compound  space group  system  expt.  functional  remark  result
Pd3 Si4 Y2 Zn1  P-4m2  -  -  r²SCAN+D3(BJ)  -  mean density of states in a window of roughly ±0.2 eV centred on EF 0.283 states/eV per atom
Cr1 Mn6 V5  Immm  -  -  MACE-MPA-0 (machine-learned potential)  without LO-TO splitting  top zone-centre optical mode 307 cm⁻¹
Se8 Sn3 V1  P-3m1  -  -  LDA  -  net magnetization 0.09 μB per atom
Hg3 Se2 Sn1 Te2  P4mm  -  -  PBEsol  -  V/N 25.9 Å^3/atom
La3CuPbS7  P63  -  -  PBEsol  -  directionally averaged hole effective mass (harmonic mean) 1.075 m0
H2 N2 Sn1 Ti1  P4mm  -  -  MACE-MPA-0 (machine-learned potential)  without LO-TO splitting  top zone-centre optical mode 1017 cm⁻¹
ordered AsSe1.5S0.5  Cm  -  -  HSE06+D3  -  density 4.700 g/cm³; ⟨dNN⟩ 2.313 Å; cell length a 15.31 Å; lattice constant b 3.796 Å; lattice constant c 12.18 Å; interaxial angle β in the conventional cell 123.3 degrees
SrReF6  R-3m  -  -  DD-RSH-CAM  -  calculated band gap 7.78 eV
Co2 Hf2 In1 Ir2 Pb1  P-4m2  -  -  r²SCAN  -  net magnetization 0.38 μB per atom
Hf2 Ni1 Pt1 Si4  Pm  -1.5% biaxial strain in the (001) plane  -  PET-OMat-S (machine-learned potential)  -  V/N 14.9 Å^3/atom
Na2 Nb2 S1 Se3  P3m1  -  -  LDA  -  calculated band gap 0.43 eV
Ag1 Au1 Ni2 Sn4  P2/m  -  -  WC  -  V/N 19.4 Å^3/atom
Mo2 Ta1 Te6  P-6m2  -  -  r²SCAN  doubtful: it includes the strain energy of another functional's geometry  formation enthalpy -0.34 eV/atom
Ga2 Hf5 Ir1  I4/mmm  -  -  vdW-DF-C09  -  V/N 18.3 Å^3/atom
Nb2Mo5  I4/mmm  +0.8% uniaxial strain along [110]  -  r²SCAN  -  cell length a 3.192 Å; lattice constant c 22.37 Å; density 9.696 g/cm³; ⟨dNN⟩ 2.736 Å; shortest center-to-vertex distance in the Nb coordination polyhedron 2.766 Å; maximum distance from Nb to its first-shell neighbors 2.810 Å
Fe2 K1 S2  I4/mmm  -  -  LDA  doubtful: it includes the strain energy of another functional's geometry  formation enthalpy -0.89 eV/atom
B2 Co1 Mn1  Pmc21  at 2 GPa  Co0.5Mn0.5B (alloy, Pnma) at ambient pressure: saturation moment per atom 0.4245 μB (VSM)  r²SCAN  -  net magnetization 0.57 μB per atom
Li4 S6 Si1 Sn1  P1  +4.5% uniaxial strain along [100]  -  r²SCANh  -  strong optical absorption onset E_onset at 10 μm⁻¹ 3.678 eV; 589 nm reflectivity 13.98 %; real part of the complex refractive index at 589 nm 2.194; optical extinction coefficient at a wavelength of 589 nm 0.000; real part of the complex refractive index at 193 nm 2.575; optical extinction coefficient at a wavelength of 193 nm 1.141
Ir3 Mo1 Ni2  C2/m  -  -  r²SCAN  -  mean density of states in a window of roughly ±0.2 eV centred on EF 0.866 states/eV per atom
AgRu7  Fm-3m  -  -  optB86b-vdW  doubtful: it includes the strain energy of another functional's geometry  formation enthalpy 0.37 eV/atom
Be1 Cd6 Se7  R3  -  -  GLLB-SC  -  calculated minimum direct energy gap 1.791 eV
C4 In4 Si1  P63mc  -  -  PBEsol  -  elastic stiffness c44 56.95 GPa; VRH Poisson's ratio 0.275; longitudinal sound velocity vl (polycrystalline) 5.512 km s⁻¹; transverse elastic wave velocity in the polycrystal 3.072 km s⁻¹; elastic Debye temperature θD 409.5 K
Co1 Mo1 Ru3 Ti3  P4mm  -  -  CHGNet 0.3.0 (machine-learned potential)  -  V/N 14.3 Å^3/atom
ordered Na0.5K2.5P  P3m1  -  -  r²SCAN  -  electron effective mass 0.17 m0